Calculated properties

We ran HSE06+D3(BJ) on C3H9ISn [P21/m] (at 4.5 GPa) (remark: doubtful: the cell isn't fully relaxed) and found that its calculated smallest valence-to-conduction band gap at the same k-point is 4.457 eV.
When tetragonal TaPbNO$_{2}$ [P4/mmm, no. 123] is calculated with HSEsol, the calculated smallest valence-to-conduction band gap at the same k-point is 1.201 eV.
When tetragonal MgRb$_{2}$Cl$_{2}$Br$_{2}$ [I4/mmm, no. 139] is calculated with r2SCAN+SOC (remark: doubtful), the directional harmonic mean hole mass ⟨1/m$_{h}$*⟩⁻¹ is 1.429 mₑ.
When pyrochlore V$_{2}$Lu$_{2}$O$_{7}$ (pressure: 8 GPa) is calculated with SevenNet-0 (machine-learned potential), the atomic volume is 11 A^3/atom.
When tetragonal cesium monouranate [I4/mmm, no. 139] is calculated with PBEsol (remark: without LO-TO splitting), the highest Γ-point phonon frequency is 661 cm⁻¹.
We ran r²SCAN on trigonal Ni$_{2}$TiSi$_{6}$ [P$\bar{3}$m1, no. 164] ((0001) plane strained biaxially by -2%) and found that its near-Fermi-level density of states (DOS, window half-width ≈ 0.2 eV) is 0.341 states/eV per atom and its mean in-plane stress σ$_{∥}$ (positive = tensile) is -7.109 GPa.
We ran rVV10 on α-krypton(II) fluoride (pressure: 1 GPa) and found that its minimum optical phonon frequency ω$_{min}$ at the Γ point (imaginary modes negative) is 154.2 cm⁻¹.
When MoNb2C [Cmcm] is calculated with PBEsol, the atomic volume is 14 A^3/atom.
We ran HSEsol on orthorhombic Al$_{6}$Rh$_{2}$IrCo$_{2}$Ru [Pmm2, no. 25] (Pmm2 ordered phase, 17% dissimilar pairs) and found that its net spin moment is 0.1 Bohr magnetons per atom.
When monoclinic GaAl$_{3}$O$_{4}$ [C2, no. 5] ((001) plane strained biaxially by -1%) is calculated with MS2, the directional harmonic mean hole mass ⟨1/m$_{h}$*⟩⁻¹ is 1.054 mₑ.
When PbH4 [C2/c] (at 2 GPa) is calculated with optB88-vdW, the atomic volume is 13 A^3/atom.
We ran r²SCAN on MgScPt4Ga2 [Amm2] and found that its ρ is 12.57 g/cm^3, its mean nearest-neighbour distance is 2.596 Å, its a-axis length is 7.136 Å, its unit cell dimension b is 3.384 Å, its c-axis length is 10.82 Å and its average Ga-site bond length (first coordination sphere) is 2.640 Å.
We ran LC-ωPBE on Li2CuPS4 [Pc] and found that its calculated smallest valence-to-conduction band gap at the same k-point is 8.418 eV.
We ran MN12-SX on YAu2Cu3O6 [C2/m] and found that its calculated bandgap is 1.6 eV.
We ran HSE06+BSE on MgTe [P42/mnm] and found that its optical transition energy (median) is 4.387 eV.
We ran MACE-MPA-0 (machine-learned potential) on orthorhombic Pb$_{2}$Rb$_{3}$CsSb$_{4}$ [Amm2, no. 38] and found that its ΔE$_{f}$ is -0.3 eV per atom.
When PoSe3 [Im-3m] (+1.5% biaxial strain in the (001) plane) is calculated with MS0, the atomic volume is 26 A^3/atom.
When 1T-titanium(IV) selenide ([11$\bar{2}$0] axis strained uniaxially by +0.75%) is calculated with r2SCAN+D3(BJ), the calculated bandgap is 0.0 eV. Measurements on unstrained TiSe2 (1T, normal state (1x1x1), P-3m1) find a band gap of 0.07 eV (300 K, earlier equilibrium experiments).
When trigonal AlIn$_{2}$NAs$_{2}$ [P$\bar{3}$m1, no. 164] is calculated with revTPSS (remark: doubtful: it includes the strain energy of another functional's geometry), the ΔE$_{f}$ is 0.1 eV per atom.
We ran MACE-MPA-0+D3(BJ) (machine-learned potential) on rhombohedral CaBa$_{2}$B$_{2}$O$_{6}$ [R$\bar{3}$m, no. 166] (remark: without LO-TO splitting) and found that its highest Γ-point phonon frequency is 1177 cm⁻¹.
When orthorhombic B$_{8}$P$_{6}$SbAs [Amm2, no. 38] ([001] axis strained uniaxially by -3.6%) is calculated with r²SCAN, the electron band mass is 0.29 mₑ.
When rhombohedral TaScMg$_{2}$O$_{6}$ [R3, no. 146] is calculated with MACE-MPA-0 (machine-learned potential), the G$_{H}$ is 86.81 GPa, the E$_{Hill}$ is 220.0 GPa, the elastic stiffness coefficient c$_{11}$ is 283.6 GPa, the elastic stiffness coefficient c$_{12}$ is 109.3 GPa, the elastic stiffness coefficient c$_{13}$ is 94.41 GPa and the elastic stiffness coefficient c$_{33}$ is 256.1 GPa.
We ran rVV10 on triclinic C$_{8}$H$_{5}$ClN$_{4}$ [P$\bar{1}$, no. 2] (pressure: 4.5 GPa) and found that its calculated smallest valence-to-conduction band gap at the same k-point is 2.398 eV.
We ran r²SCAN on D019 InTi$_{3}$ ([1$\bar{1}$00] axis strained uniaxially by +1%) and found that its ⟨ε$_{⊥}$⟩ is -0.309 %.
We ran PBEsol on Ag2Zn5Al [Pbam] (+2% biaxial strain in the (010) plane) (remark: doubtful) and found that its E(ε) − E(0) is 3.737 meV atom⁻¹.
We ran PBEsol on CsHg [Pm-3m] and found that its near-Fermi-level density of states (DOS, window half-width ≈ 0.2 eV) is 1.138 states/eV per atom, its average band velocity magnitude at E$_{F}$ is 4.833 10⁵ m/s, its G$_{H}$ is 4.39 GPa, its E$_{Hill}$ is 11.26 GPa, its Poisson's ratio (Voigt–Reuss–Hill average) is 0.283 and its polycrystalline longitudinal elastic wave velocity v$_{l}$ is 1.499 km s⁻¹.
When monoclinic Mn$_{5}$B$_{2}$ [C2/c, no. 15] is calculated with PET-OMat-S (machine-learned potential), the G$_{H}$ is 105.2 GPa, the E$_{Hill}$ is 268.2 GPa, the largest normal-mode wavenumber at the simulation cell's Brillouin-zone center is 691.5 cm⁻¹, the Poisson's ratio (Voigt–Reuss–Hill average) is 0.274, the polycrystalline longitudinal elastic wave velocity v$_{l}$ is 6.737 km s⁻¹ and the transverse acoustic velocity v$_{T}$ in polycrystalline form is 3.759 km s⁻¹.
We ran LDA on triclinic Cd$_{2}$PbSnBr$_{4}$I$_{4}$ [P$\bar{1}$, no. 2] (+2.25% biaxial strain parallel to (100), zero out-of-plane strain) and found that its calculated smallest valence-to-conduction band gap at the same k-point is 2.317 eV.
We ran PBEsol on HfTaZr [I4mm] and found that its ΔE$_{f}$ is 0.1 eV per atom.
We ran PBEsol+DMFT on tetragonal TiGe [P4/mmm, no. 123] and found that its largest long-lived d-shell local moment in the paramagnetic state is 0.124 Bohr magnetons, its instantaneous d-shell moment (maximum over sites) is 1.611 Bohr magnetons and its quasiparticle mass enhancement 1/Z is 1.169.
When Sr2HfSe4 [I4/mmm] is calculated with PET-MAD-S 1.6 (machine-learned potential), the ΔE$_{f}$ is -1.9 eV per atom.
We ran BEEF-vdW on monoclinic PtZrSSe$_{3}$ [Pm, no. 6] and found that its minimum optical phonon frequency ω$_{min}$ at the Γ point (imaginary modes negative) is 75.21 cm⁻¹.